Simulation summary

With PET-OMat-S+D3(BJ) (machine-learned potential), we obtain for sodium hexafluorotantalate (NaTaF6) (Fm-3m) (+2% biaxial strain in the (111) plane) a cell volume per atom of 18.8 Å3/atom.
Calculations on As3B2Ga (P6_3mc) with PET-OMat-S (machine-learned potential) yield a cell volume per atom of 16.9 Å3/atom.
With HSE06, we obtain for Al4As3InSb2 (I-4m2) a cell volume per atom of 26.5 Å3/atom.
Calculations on N6Sn3W (Cmc2_1) with PBEsol yield a cell volume per atom of 12.8 Å3/atom.
With PET-OMAD-S+D3(BJ) (machine-learned potential), we obtain for CuP2ScSe6 (P-31c) a cell volume per atom of 20.7 Å3/atom.
Calculations on AgCuSnTe3 (P2_1/m) (+0.8% uniaxial strain along [100]) with PBEsol yield a cell volume per atom of 25.3 Å3/atom.
Calculations on Ag2Al6NiRu (Amm2) with PBEsol yield a cell volume per atom of 14.5 Å3/atom.
With mBEEF, we obtain for AsSeU (P4/nmm) a cell volume per atom of 22.5 Å3/atom. As measured, AsSeU (P4/nmm) has a volume of 22.11 Å³/atom (diffraction).
With PBEsol, we obtain for In4Ti7 (R-3m) a cell volume per atom of 18.6 Å3/atom.
With PBEsol, we obtain for K2BiSbO4 (C2) a cell volume per atom of 18.6 Å3/atom.
With r2SCAN, we obtain for CoFe4NiPd2 (I4/mmm) (+1.2% biaxial strain in the (001) plane) a cell volume per atom of 12.7 Å3/atom.
With Stillinger-Weber (force field), we obtain for CdHgSSe (Ima2) (+1% biaxial strain in the (001) plane) a cell volume per atom of 26.7 Å3/atom.
Calculations on FeO6Sb2 (P-31m) (P-31m order with 33% unlike pairs) with PBEsol (remark: doubtful) yield a cell volume per atom of 12.1 Å3/atom.
With SCAN, we obtain for Cu2GeMnS4 (I-42m) a cell volume per atom of 18.8 Å3/atom.
Calculations on Ga4In2PSb5 (P3m1) with BEEF-vdW yield a cell volume per atom of 31.3 Å3/atom.
Calculations on rokühnite (Cl2FeH4O2) (+3% uniaxial strain along [001]) with vdW-DF-cx yield a cell volume per atom of 11.6 Å3/atom. Experiment gives unstrained Cl2FeH4O2 (C2/m) a volume of 12.57 Å³/atom (diffraction).
With r2SCANh, we obtain for Sr2AuSb (Fm-3m) a cell volume per atom of 30.7 Å3/atom.
Calculations on WNi4 (I4/m) (+1.2% uniaxial strain along [110]) with PBEsol yield a cell volume per atom of 11.3 Å3/atom. In the lab, unstrained WNi4 (I4/m) shows a volume of 11.67 Å³/atom (diffraction).
Calculations on C18H8Se4 (P2_1/c) with HSE06+D3 yield a cell volume per atom of 13.1 Å3/atom.
Calculations on Al2LaLuO6 (R32) with r2SCAN yield a cell volume per atom of 10.4 Å3/atom.
With r2SCAN, we obtain for CrWZr10 (P-1) (-1.6% biaxial strain in the (001) plane) a cell volume per atom of 21.2 Å3/atom.
Calculations on A15 PtV3 (at 3 GPa) with MEAM (force field) yield a cell volume per atom of 13.8 Å3/atom. When PtV3 (Pm-3n) at ambient pressure is measured, the volume is 13.95 Å³/atom (diffraction).
With r2SCAN, we obtain for O7Ti2V2 (C2/m) a cell volume per atom of 12.1 Å3/atom.
Calculations on AsP2Sb3Sc6 (C2/m) (-1% biaxial strain in the (010) plane) with SevenNet-l3i5 (machine-learned potential) yield a cell volume per atom of 22.1 Å3/atom.